Computed values

With DFT-PBEsol, we obtain for the gallium arsenide (110) surface (film thickness 4.1 Å) a calculated min. direct gap of 1.843 eV. In experiments on bulk GaAs (F-43m), the band gap is 1.4 eV (300 K).
Calculations on the (100) surface of IrCoGeSi (space group P21) (18.4 Å film) with r2SCAN+rVV10 yield an E_vac − EF of 4.67 eV.
Calculations on Zr5AsSb3 (space group P63/mcm) with MACE-MPA-0 (machine-learned potential) yield a cell volume per atom of 21.4 A^3/atom.
With DFT (LDA), we obtain for a two-dimensional crystal of ordered SnS1.5Se0.5 (space group Cm, monoclinic) (3 ML) (remark: doubtful) an electron effective mass of 0.37 mₑ.
With PBE+D3, we obtain for the ordered Ge0.5Si0.5O2 (110) surface (space group C2221, orthorhombic) (film thickness 5.1 Å) an E_vac − E_VBM of 8.42 eV.
Calculations on Mo5Nb (space group Cmmm, orthorhombic) with DFT-PBEsol yield a density of states within about 0.2 eV of the Fermi energy of 0.546 states/eV per atom.
Calculations on the (110) surface of FeCo2Ni (space group P4/mmm) (5.2 Å film) with DFT-PBEsol yield an E_vac − EF of 4.82 eV.
Calculations on the Al3NbPt2 (110) surface (space group Pmc21, orthorhombic) (film thickness 11.2 Å) with DFT-r2SCAN (remark: doubtful: it includes the strain energy of another functional's geometry) yield a γ_surf of 1.91 J m⁻².
With DFT-PBE, we obtain for Se_Pb× (next to 4 S and 2 Se) in ordered PbS0.5Se0.5 (space group P4/mmm, tetragonal) (32-atom simulation cell, with respect to the elemental phases) (remark: doubtful: it includes the strain energy of another functional's geometry) an E_form of 2.73 eV.
Calculations on the AlN3Sc2 (100) surface (space group Cmc21, orthorhombic) (film thickness 16.0 Å) with DFT-PBEsol yield a γ_surf of 1.57 J m⁻².
Calculations on the (010) surface of Fe3CoPdNi (space group Cm) (5.4 Å film) with DFT-PBEsol yield a magnetization M of 1.90 Bohr magnetons per atom.
Calculations on Mg2AsCl (space group R3m) with DFT-HSE06 yield a calculated Eg of 0.65 eV.
With DFT-PBE, we obtain for ordered Sn0.5Ge0.5O2 (space group Cmmm, orthorhombic) a cell volume per atom of 11.1 A^3/atom.
With DFT-PBE, we obtain for the CuAl2-type NiTa2 (101) surface (film thickness 9.6 Å) an E_vac − EF of 4.25 eV.
Calculations on Cu_i× in Ba2O6SbV (space group P4/mmm, tetragonal) (periodic cell with 30 atoms) with DFT-HSE06 yield a total magnetic moment per cell of 5.16 Bohr magnetons and a maximum local spin moment of 1.460 Bohr magnetons.
Calculations on Cs2ZrF6 (space group P-3m1) with PW91 yield a cell volume per atom of 19.6 A^3/atom. Experimentally, Cs2ZrF6 (P-3m1) has a volume of 19.81 Å³/atom (diffraction).